Simulation summary

Within a learned potential, at 300 K with vibrations, on a structure that the potential relaxed and DFT didn't, Mg2Ir5B2As (P4/mbm) is found to have a MLIP atomic volume at 300 K with phonon contributions of 13.01 Å3/atom. Ce3Te4 (No. 220) was studied in a learned potential, at 300 K with vibrations, on a structure that the potential relaxed and DFT didn't, where its MLIP atomic volume at 300 K with phonon contributions equals 30.90 Å3/atom. Within a learned potential, at 300 K with vibrations, on a structure that the potential relaxed and DFT didn't, Gd3TiBi5 (No. 193) is found to have a MLIP atomic volume at 300 K with phonon contributions of 27.18 Å3/atom. Li4MoO5 (P-1) was studied in a learned potential, at 300 K with vibrations, on a structure that the potential relaxed and DFT didn't, where its MLIP atomic volume at 300 K with phonon contributions equals 8.93 Å3/atom. As measured, it has a volume of 8.91 Å³/atom (diffraction). Within a learned potential, at 300 K with vibrations, on a structure that the potential relaxed and DFT didn't, KMo3Te3 (No. 176) is found to have a MLIP atomic volume at 300 K with phonon contributions of 26.26 Å3/atom. LuMnRh2 (No. 225) was studied in a learned potential, at 300 K with vibrations, on a structure that the potential relaxed and DFT didn't, where its MLIP atomic volume at 300 K with phonon contributions equals 16.29 Å3/atom. Dy3InN (Pm-3m) was studied in a learned potential, at 300 K with vibrations, on a structure that the potential relaxed and DFT didn't, where its MLIP atomic volume at 300 K with phonon contributions equals 21.80 Å3/atom. In experiments on Dy3InN (Pm-3m), the volume is 21.92 Å³/atom (diffraction). Dy3Rh2PdBi3 (No. 189) was studied in a learned potential, at 300 K with vibrations, on a structure that the potential relaxed and DFT didn't, where its MLIP atomic volume at 300 K with phonon contributions equals 22.44 Å3/atom. Cu3Si5P8 (No. 5) was studied in a learned potential, at 300 K with vibrations, on a structure that the potential relaxed and DFT didn't, where its MLIP atomic volume at 300 K with phonon contributions equals 17.80 Å3/atom.